First-principles data

- In4Te2SeS (P3m1): HSE06@PBE calculated lowest direct band-gap energy E_dir 0.259 eV
- ordered Sn0.5Si0.5O2 (P2), (100) plane strained biaxially by +2.4%, remaining dimensions unchanged: PBEsol calculated lowest direct band-gap energy E_dir 2.107 eV
- YSc2InN4 (I-4m2), (001)-plane biaxial strain: +0.75%: r2SCAN+D3(BJ) calculated lowest direct band-gap energy E_dir 1.176 eV
- BaSnZr2O6 (P4/mmm), keeping the BaSnTi2O6 lattice: PBE+U calculated lowest direct band-gap energy E_dir 3.287 eV
- rutile HfO2 (P4_2/mnm), external pressure of 12 GPa: PBEsol calculated lowest direct band-gap energy E_dir 3.813 eV [measured: HfO2 (monoclinic, P21/c) at ambient pressure: smallest direct gap = 5.61 eV (powder, 300 K, diffuse reflectance)]
- MgTe (F-43m): HSE06 calculated lowest direct band-gap energy E_dir 3.091 eV [measured: band gap = 3.5 eV (quoted in the Experimental column of Table 1)]
- NaGaTe2 (I4/mcm), at 1 GPa: PBE calculated lowest direct band-gap energy E_dir 0.327 eV
- Pb3HfTi2O9 (P-3m1): r²SCAN calculated lowest direct band-gap energy E_dir 2.609 eV
- Ga2O3 (C2/c): PBEsol calculated lowest direct band-gap energy E_dir 2.654 eV [measured: Ga2O3 (β, C2/m): smallest direct gap = 4.9 eV (ARPES)]
- SnS (Cmcm), keeping the SnSe lattice: rev-vdW-DF2 calculated lowest direct band-gap energy E_dir 0.817 eV [measured: unstrained SnS (orthorhombic layered, Pnma): smallest direct gap = 1.33 eV (single crystal, 300 K, spectroscopic ellipsometry)]
- AlB3N4 (Imm2): PBE0@PBE calculated lowest direct band-gap energy E_dir 4.970 eV
- Al3As2Sb (P3m1), under uniaxial strain of -0.75% in the [1-100] direction: LDA calculated lowest direct band-gap energy E_dir 0.331 eV
- LiGaAsCl (I2_12_12_1), (010)-plane biaxial strain: -2%: HSE06@PBE calculated lowest direct band-gap energy E_dir 1.876 eV
- ordered Sn0.1Si0.4Ge0.5 (Cm), under uniaxial strain of +2.4% in the [001] direction: HSE06 calculated lowest direct band-gap energy E_dir 1.163 eV
- wurtzite GaAs (P63mc), +1.5% biaxial strain in the (0001) plane: GW (G₀W₀@PBE) calculated lowest direct band-gap energy E_dir 0.960 eV [measured: unstrained GaAs (zincblende, F-43m): band gap = 1.42 eV (300 K, spectroscopic ellipsometry)]
- Ta3VO10 (Pm), external pressure of 6 GPa: LDA calculated lowest direct band-gap energy E_dir 1.800 eV